Crystal; Symmetry; Case; Theory; Remark; Volume [Å³/atom]; lab value
HfTi3Mo2Pt2; I4mm; -1.2% biaxial strain in the (110) plane; DFT-PBEsol; -; 15.7; -
WPt3Zn2; P4/mmm; -; DFT-r2SCAN; -; 14.6; -
LiGaSSe; I2_12_12_1; -; DFT-PBEsol; -; 21.3; -
WRu3; I4/mmm; -; DFT-HSE06; -; 13.9; -
RbMgAuSe2; Cmme; -; WC; -; 27.6; -
FePdNi; I4mm; -; DFT-r2SCAN; -; 12.6; -
ordered Sn2.5Si0.5C; R3m; -; r2SCAN+rVV10; -; 22.4; -
Sr2PtAl; R3m; -; HISS+SOC; -; 34.2; -
Ag3Zn2Al; Cmmm; -; SG4; -; 15.4; -
VIr2Zn; P4/mmm; at 2 GPa; DFT-PBEsol; -; 13.4; -
silica; Ima2; -; r2SCAN+D3(BJ); -; 17.6; SiO2 (P3221): volume 12.55 Å³/atom (diffraction)
Mn3Ru; Pm-3m; -; DFT (LDA); doubtful; 10.9; -
MoIn2SbO8; Cmmm; -; SevenNet-0 (machine-learned potential); not the ground state; 12.7; -
Ba2Sr2P2O; I4/mmm; +2% biaxial strain in the (001) plane; DFT-HSE06; -; 29.2; -
IrPd3; I4/mmm; -; DFT-r2SCAN; -; 14.6; -
Ga2Al5As5P2; R3m; -; DFT-r2SCAN; -; 22.1; -
zinc-blende Si0.5Ge0.5; -; +1.5% uniaxial strain along [110]; DFT-PBEsol; -; 21.4; -
ZrTaSi; P4/nmm; -; DFT-r2SCAN; -; 18.1; -
Ga2S2Te; I4_1md; -; AM05; -; 26.1; -
A15 Cr3Pt; Pm-3n; -; DFT (LDA); -; 12.0; volume 13.08 Å³/atom (diffraction)
ZrSSe; P3m1; at 1.5 GPa; rev-vdW-DF2; -; 22.9; -
MgZr3O; Pm-3m; -; DFT-PBEsol; -; 17.8; -
Sc4TiVCo6; C2/m; -; PET-OMat-S (machine-learned potential); -; 14.4; -
Cu2AlGaS4; I-4; -; DFT-r2SCAN; -; 18.5; -